When tetragonal Ba2TiSnO6 in P4/mmm is calculated with BLYP, the calculated energy gap is 2.48 eV.
When trigonal NiIn2 in P-3m1 is calculated with MACE-MPA-0 (machine-learned potential) (remark: without LO-TO splitting), the maximum zone-center phonon frequency (no LO-TO splitting) is 174 cm^-1.
We ran DFT-r2SCAN on ZrTi3Nb2N6 in P4/mmm and found that its mean density of states in a window of roughly ±0.4 eV centred on EF is 0.430 states/eV per atom.
When monoclinic MoReSe4 in Cm is calculated with optB88-vdW, the atomic volume is 21.3 Å3/atom.
Experimentally, WMoS4 (alloy, P63/mmc) has a band gap of 1.4 eV (photoluminescence at ambient conditions). We ran LAK on monoclinic WMoS4 in Pm and found that its calculated energy gap is 0.99 eV.
When tetragonal SnSi3Ge4 in I-42m (+1.2% shear strain between [001] and [110]) is calculated with DFT-PBEsol, the calculated min. direct gap is 0.495 eV.
When hexagonal CdHf5 in P-62m is calculated with SevenNet-0 (machine-learned potential), the elastic stiffness c44 is 11.61 GPa, the Poisson's ratio νH in the Hill approximation is 0.468, the longitudinal sound speed in the polycrystalline material is 2.870 km s⁻¹, the aggregate shear-wave velocity VS is 0.706 km s⁻¹ and the θD^el is 85.47 K.
We ran vdW-DF-C09 on trigonal Al4Te2SeS in P3m1 and found that its atomic volume is 27.1 Å3/atom.
When WMo3O8 in P-6m2 is calculated with rev-vdW-DF2, the average electron effective mass is 0.65 mₑ.
We ran DFT-PBE on tetragonal Ba3HfPb2O9 in P4/mmm (remark: doubtful) and found that its mean density of states in a window of roughly ±0.4 eV centred on EF is 0.071 states/eV per atom.
When rhombohedral TaSiGe2 in R3m is calculated with DFT-PBE, the mean density of states in a window of roughly ±0.2 eV centred on EF is 0.654 states/eV per atom and the average vF is 2.911 10⁵ m/s.
When Au2PbS3 in Cc is calculated with DFT-PBE, the average electron effective mass is 0.35 mₑ.
When orthorhombic ZrMo3Fe3Ge6 in Cmm2 (+2.4% shear strain between [010] and [100]) is calculated with PET-OMat-S (machine-learned potential) (remark: not the ground state), the strain-induced change in total energy is 2.338 meV/atom and the shear stress is 2.038 GPa.
We ran SevenNet-l3i5 (machine-learned potential) on monoclinic Ag2HgSiO4 in Pc and found that its K0 is 75 GPa.
When LaCrO2S in P4/mmm is calculated with PET-OMat-S (machine-learned potential) (remark: not the ground state), the K0 is 129 GPa.
When rhombohedral Hf3Si3N8 in R3 (on the lattice of Ge3Si3N8) is calculated with AM05, the calculated energy gap is 1.94 eV.
When rhombohedral In2GaAlSe6 in R3 is calculated with DFT-PBEsol, the lowest optical phonon frequency at Γ (imaginary shown as negative) is 49.32 cm^-1.
We ran PET-OMAD-S (machine-learned potential) on wurtzite GaSb in P63mc and found that its atomic volume is 28.5 Å3/atom.
We ran PET-MAD-S 1.6 (machine-learned potential) on orthorhombic CdZnSSe in Pmm2 (-1.6% uniaxial strain along [001]) (remark: without LO-TO splitting) and found that its maximum zone-center phonon frequency (no LO-TO splitting) is 273 cm^-1.
When unstrained WPbO4 (I41/a) is measured, the optical gap is 3.8 eV (Urbach fit of room-temperature absorption edge). We ran DFT (LDA) on orthorhombic WPbO4 in Pnna (on the lattice of WSnO4) and found that its calculated energy gap is 1.68 eV.
Measurements on PbS (Fm-3m) find a highest zone-centre phonon of 65.04 cm⁻¹ (300 K, zone-centre TO phonon). When galena (PbS) in Fm-3m is calculated with DFT-PBEsol (remark: without LO-TO splitting), the maximum zone-center phonon frequency (no LO-TO splitting) is 69 cm^-1.
In the lab, unstrained Si (Cmcm) shows a smallest direct gap of 1.51 eV (single crystal, optical absorption). When open-framework Si (Si24) in Cmcm (+3% biaxial strain in the (100) plane) is calculated with HSE06@PBE, the calculated min. direct gap is 1.297 eV.
Measurements on unstrained TiO2 (anatase, I41/amd) find a hole mass of 0.8 m_e. We ran DFT-PBEsol on TiO2(B) in C2/m (+2.4% biaxial strain in the (001) plane) (remark: doubtful) and found that its hole eff. mass (directional harmonic avg.) is 4.123 mₑ.
We ran DFT-PBEsol on trigonal Ge2Sn9C in P3m1 and found that its atomic volume is 29.5 Å3/atom.